Computed values

r2SCAN+rVV10 gives S at the O position in Fr<sub>2</sub>WOCl<sub>5</sub> [I4mm] (1 in 4) a N(E) within ~0.4 eV of E<sub>F</sub> of 0.315 states/eV per atom. DFT (PBEsol) gives Pb at the Si position in Nb<sub>3</sub>Si<sub>2</sub> [P4/mbm] (1 in 12) a N(E) within ~0.4 eV of E<sub>F</sub> of 0.591 states/eV per atom. optB86b-vdW gives Li substituting for Mg in MgPt3 [Cmmm] (1 in 8) a N(E) within ~0.4 eV of E<sub>F</sub> of 0.679 states/eV per atom. r2SCAN+SOC predicts that a neutral Ru vacancy (site 1 of 2) in Ti4Ru2NiAl9 [P4mm] (32-atom cell) has a N(E) within ~0.4 eV of E<sub>F</sub> of 0.642 states/eV per atom. hybrid DFT (HSE06) predicts that La<sub>2</sub>PtCuGe<sub>4</sub> [C2] has a N(E) within ~0.4 eV of E<sub>F</sub> of 0.268 states/eV per atom. GAM predicts that Ti at the Ta position in TaWMoP<sub>3</sub> [R3] (1 in 4) has a N(E) within ~0.4 eV of E<sub>F</sub> of 0.424 states/eV per atom. hybrid DFT (HSE06) gives Ta<sub>2</sub>Si [I4/mcm] a N(E) within ~0.4 eV of E<sub>F</sub> of 0.433 states/eV per atom. hybrid DFT (HSE06) predicts that Bi at the Si position (site 1 of 3) in Co<sub>6</sub>HfZr<sub>2</sub>Si<sub>6</sub> [I4/mmm] (16.7% Bi) has a N(E) within ~0.4 eV of E<sub>F</sub> of 0.336 states/eV per atom. optPBE-vdW predicts that Pd<sub>3</sub>CuZn [Cmcm] has a N(E) within ~0.4 eV of E<sub>F</sub> of 0.531 states/eV per atom. hybrid DFT (HSE06) predicts that B at the N position (site 2 of 2) in gamma-Nb<sub>4</sub>N<sub>3</sub> [I4/mmm] (1 in 15) has a N(E) within ~0.4 eV of E<sub>F</sub> of 0.340 states/eV per atom. DFT (LDA) gives Fe3Ge [Fm-3m] a N(E) within ~0.4 eV of E<sub>F</sub> of 0.885 states/eV per atom, a spin polarization around the Fermi energy of -32.71 % and a maximum atom-resolved spin moment of 2.625 μ_B. When Fe3Ge (Pm-3m) is measured, the ordered moment is 2.2 μB (for Fe, by magnetisation measurements). HISS gives a neutral vacant Ca site (site 1 of 2) in Ba<sub>5</sub>Sr<sub>4</sub>Ca<sub>4</sub> [P-1] (26-atom cell) a N(E) within ~0.4 eV of E<sub>F</sub> of 1.130 states/eV per atom. DFT (r2SCAN) predicts that a neutral vacant Ge site in GeSi<sub>2</sub>C<sub>2</sub>Sn [P6<sub>3</sub>mc] (36-atom cell) has a N(E) within ~0.4 eV of E<sub>F</sub> of 0.119 states/eV per atom. hybrid DFT (HSE06) predicts that AgSn<sub>5</sub> [Fmmm] has a N(E) within ~0.4 eV of E<sub>F</sub> of 0.375 states/eV per atom. DFT (r2SCAN) gives a neutral vacant Sr site (6-fold site) in Sr<sub>3</sub>MgCu<sub>3</sub> [P2<sub>1</sub>/m] (28-atom cell) a N(E) within ~0.4 eV of E<sub>F</sub> of 0.551 states/eV per atom. DFT (PBEsol) gives a neutral vacant Y site (next to 3 Ge) in Y<sub>8</sub>AuGe<sub>5</sub> [I-4] (28-atom cell) a N(E) within ~0.4 eV of E<sub>F</sub> of 0.598 states/eV per atom. vdW-DF gives CsCl-type RhIn [Pm-3m] a N(E) within ~0.4 eV of E<sub>F</sub> of 0.508 states/eV per atom. vdW-DF-C09 gives a neutral vacant Ni site in YPt<sub>3</sub>Ni<sub>2</sub> [P6/mmm] (36-atom cell) a N(E) within ~0.4 eV of E<sub>F</sub> of 0.904 states/eV per atom. HSE03 predicts that a neutral vacant Ge site (site 4 of 7) in SnGe<sub>11</sub> [R3] (48-atom cell) has a N(E) within ~0.4 eV of E<sub>F</sub> of 0.135 states/eV per atom. DFT (LDA) gives a neutral Se vacancy (next to 2 Cr and 1 Nb) in a sheet of NbCr2Se6 (27-atom cell) a N(E) within ~0.4 eV of E<sub>F</sub> of 0.617 states/eV per atom, a spin polarization around the Fermi energy of 22.12 % and a maximum atom-resolved spin moment of 2.492 μ_B. MS-B86bl predicts that Sr<sub>2</sub>CaIr [Pnma] has a N(E) within ~0.4 eV of E<sub>F</sub> of 0.540 states/eV per atom. hybrid DFT (HSE06) gives Ba at the Sr position (site 2 of 2) in Sr<sub>3</sub>BiO<sub>6</sub> [R-3] (8.33% Ba) a N(E) within ~0.4 eV of E<sub>F</sub> of 0.801 states/eV per atom. DFT (PBEsol) predicts that Bi at the Sn position (site 3 of 3) in Ni<sub>5</sub>Sn<sub>7</sub> [I4mm] (1 in 21) has a N(E) within ~0.4 eV of E<sub>F</sub> of 0.471 states/eV per atom. DFT (PBEsol) gives Pt at the Ir position in CaIrO<sub>4</sub> [P2<sub>1</sub>/c] (1 in 4) (remark: doubtful: the cells may be in different spin or electronic states, so their differences needn't come from the stated change) a N(E) within ~0.4 eV of E<sub>F</sub> of 0.645 states/eV per atom, a spin polarization around the Fermi energy of 0.78 %, a total spin magnetic moment of the cell of 2.023 μ_B and a maximum atom-resolved spin moment of 0.379 μ_B.